Simulation summary

Ag2CdZn3Ga2S8 in P1, Cu substituting for Zn (site 3 of 3), 1 in 6 / DD-RSH-CAM (remark: doubtful) / calculated widest gap near the Fermi level: 3.227 eV
4H-zinc monosulfide in P6₃mc / B3PW91 / calculated widest gap near the Fermi level: 3.719 eV / calculated gap between filled and empty levels: 3.719 eV [observed: band gap 3.85 eV (4H)]
orthorhombic Y₂CaO₄ in Cmcm, Bi atom occupying an Y lattice site (Bi_Y), on 1 of 8 sublattice sites / HSE06 / calculated widest gap near the Fermi level: 3.679 eV / calculated gap between filled and empty levels: 3.679 eV
hexagonal GeSb4Te7 in P-3m1 / N12-SX / calculated widest gap near the Fermi level: 0.548 eV / calculated gap between filled and empty levels: 0.548 eV [observed: GeSb4Te7 (amorphous): optical gap 0.5 eV (film, optical transmission)]
orthorhombic Al₃In₄Sb₇ in Imm2 / HSE06 / calculated widest gap near the Fermi level: 1.022 eV / calculated gap between filled and empty levels: 1.022 eV
orthorhombic Cu₂SrO₂ in Fddd, Ga atom occupying a Cu lattice site (Ga_Cu), on 1 of 12 sublattice sites / RS-DDH / calculated widest gap near the Fermi level: 2.264 eV / calculated gap between filled and empty levels: 2.264 eV [observed: undoped Cu2SrO2 (I41/amd): band gap 3.3 eV]
triclinic Nb₂Mg₂O₇ in P-1, neutral native Nb interstitial (Nbᵢ), 44 atoms/cell / DD-RSH-CAM / calculated widest gap near the Fermi level: 3.064 eV / calculated gap between filled and empty levels: 2.749 eV / net spin moment of the cell: 1 μB / largest spin moment on one atom: 0.605 μB
NaAgV2O4F4 in P2/c, Hf substituting for V, 1 in 8 / r²SCAN / calculated widest gap near the Fermi level: 1.101 eV / calculated gap between filled and empty levels: 0.425 eV
BaCN2 in R-3c, B substituting for C, 1 in 12 / r²SCAN / calculated widest gap near the Fermi level: 1.858 eV / calculated gap between filled and empty levels: 0.629 eV
delafossite silver aluminium oxide in R-3m / TPSS / calculated widest gap near the Fermi level: 1.587 eV / calculated gap between filled and empty levels: 1.587 eV [observed: band gap 3.2 eV (3-layer polytype, powder, diffuse reflectance)]
orthorhombic SnCdPSb in I2₁2₁2₁, Si atom occupying a Sn lattice site (Si_Sn), on 1 of 8 sublattice sites / HSE06 / calculated widest gap near the Fermi level: 0.465 eV / calculated gap between filled and empty levels: 0.465 eV
rhombohedral InCsF₃ in R-3, neutral He interstitial (Heᵢ), 30 atoms/cell / PBEsol / calculated widest gap near the Fermi level: 2.887 eV / calculated gap between filled and empty levels: 2.887 eV